First-principles data

Crystal, Symmetry, System, expt., Functional, Volume per atom [A^3/atom]
Be5P3, "I-4m2, #119", -, -, r2SCAN+rVV10, 12.6
Ni2In-type SrF2, P63/mmc, -, SrF2 (Fm-3m): volume = 16.26 Å³/atom (diffraction), r2SCAN, 14.0
V8GaC4, "C2/m, #12", -, -, r2SCAN, 11.1
PtGeF8, "Pc, #7", treated as non-magnetic, -, r2SCAN+rVV10, 11.9
Co2Cu3, "R-3m, #166", -, -, r2SCAN, 11.2
CoIr2Be, "P4/mmm, #123", -, -, r2SCAN, 11.8
Al5As4P, "I-4m2, #119", -, -, r2SCAN+rVV10, 22.1
Mn3InAl5, "P4/nmm, #129", -, -, r2SCAN, 15.5
CuGeC, "P3, #143", -, -, r2SCAN, 15.8
Nb2Ni3P4, "P21/m, #11", -, -, r2SCAN+rVV10, 13.8
GaTaO2, "Cmmm, #65", treated as non-magnetic, -, r2SCAN, 15.6
AcAuSn, "F-43m, #216", -, -, r2SCAN, 30.7
SrZnS2, "P63mc, #186", -, -, r2SCAN, 24.3
Co3Sn3As4, "Im-3m, #229", -, -, r2SCAN+rVV10, 17.1
Ag3AlP2, Ibam, -, -, r2SCAN+rVV10, 19.6
Cs4In4Si4O15, P1, -, -, r2SCANh, 17.1
BiTiO3, P1, -, -, r2SCAN+U+rVV10, 14.0
MnPd8, "C2/m, #12", -, -, r2SCAN, 14.9
Cu3(PO4)2, P-1, -, volume = 10.82 Å³/atom (diffraction), r2SCAN+rVV10, 10.7
NiPdCu2, "P4/mmm, #123", -, -, PBEsol, 11.9
CaMg3Te4, "P4/mmm, #123", -, -, r2SCAN+rVV10, 27.6
Hf2Mn2Fe2Si5, Ibam, -, -, r2SCAN, 13.6
Ti3Ta4W3B8C4N2, "P-6m2, #187", -, -, r2SCAN, 9.7
BaMgTe2, I-42d, -, -, HSE06, 37.6
Ti7Mn8AlH2, "P4/mmm, #123", -, -, r2SCAN, 12.9
MgMoF8, "P21212, #18", -, -, r2SCAN+rVV10, 12.7
Zr8N9, "Cmcm, #63", -, -, r2SCAN, 12.2
Cr2MnGe, "Ama2, #40", -, -, r2SCAN, 13.6
LaBiSbO6, "P21/c, #14", -, -, r2SCAN+rVV10, 13.9
Sr3ScInSb4, "C2, #5", -, -, r2SCAN, 35.3
SrBiNbO5, P21/c, -, -, r2SCAN, 14.2
Sc2Ge5, "C2/m, #12", -, -, r2SCAN, 20.6